DFT (r2SCAN) run on ordered YP₀.₂₅Sb₀.₇₅ (Cmmm) (remark: without LO-TO splitting) finished: maximum zone-center phonon frequency (no LO-TO splitting) = 226 cm⁻¹
DFT (r2SCAN) run on ordered CaSi₀.₅Ge₀.₅O₃ (Fm3̄m) (remark: without LO-TO splitting) finished: maximum zone-center phonon frequency (no LO-TO splitting) = 919 cm⁻¹
PET-MAD-S 1.6 (machine-learned potential) run on Au₆SrF₈ (R3̄) (remark: without LO-TO splitting) finished: maximum zone-center phonon frequency (no LO-TO splitting) = 392 cm⁻¹
DFT (r2SCAN) run on hexagonal nickel nitride, -1.2% (101̄0) biaxial strain (remark: without LO-TO splitting) finished: maximum zone-center phonon frequency (no LO-TO splitting) = 632 cm⁻¹
DFT (r2SCAN) run on ScYGe₂O₇ (C2) (remark: without LO-TO splitting) finished: maximum zone-center phonon frequency (no LO-TO splitting) = 914 cm⁻¹
DFT (LDA) run on Pt₆Mg₂B (Fm3̄m) (remark: without LO-TO splitting) finished: maximum zone-center phonon frequency (no LO-TO splitting) = 655 cm⁻¹
DFT (r2SCAN) run on ZnAl2S4 (P-42m) (remark: without LO-TO splitting) finished: maximum zone-center phonon frequency (no LO-TO splitting) = 478 cm⁻¹
PET-MAD-S 1.6+D3(BJ) (machine-learned potential) run on InHg₂KSe₄ (I222) (remark: without LO-TO splitting) finished: maximum zone-center phonon frequency (no LO-TO splitting) = 242 cm⁻¹
PET-OMat-S (machine-learned potential) run on NaAlBiH (P63mc) (remark: without LO-TO splitting) finished: maximum zone-center phonon frequency (no LO-TO splitting) = 1584 cm⁻¹
DFT (r2SCAN) run on tetragonal PTO (P4mm) (remark: without LO-TO splitting) finished: maximum zone-center phonon frequency (no LO-TO splitting) = 741 cm⁻¹; vs measured: highest zone-centre phonon 626.8 cm⁻¹ (tetragonal perovskite, ceramic, 300 K, unpolarised Raman)
HISS run on KAuO (I4/mmm) (remark: without LO-TO splitting) finished: maximum zone-center phonon frequency (no LO-TO splitting) = 576 cm⁻¹
hybrid DFT (HSE06) run on AgNaH₃ (I4/mmm) (remark: without LO-TO splitting) finished: maximum zone-center phonon frequency (no LO-TO splitting) = 1371 cm⁻¹